Benchmark for C9H6FNO3S (P-1)

Volume: calculated: rVV10 10.44 Å³/atom; r2SCAN+D3(BJ) 10.43 Å³/atom; r2SCAN+D3(BJ)-ATM 10.57 Å³/atom; DFT-LDA 9.589 Å³/atom; HSE06+D3 10.77 Å³/atom; PBEsol+D3 9.899 Å³/atom; r2SCAN+rVV10 10.27 Å³/atom | measured: 11.53 Å³/atom (298 K, diffraction)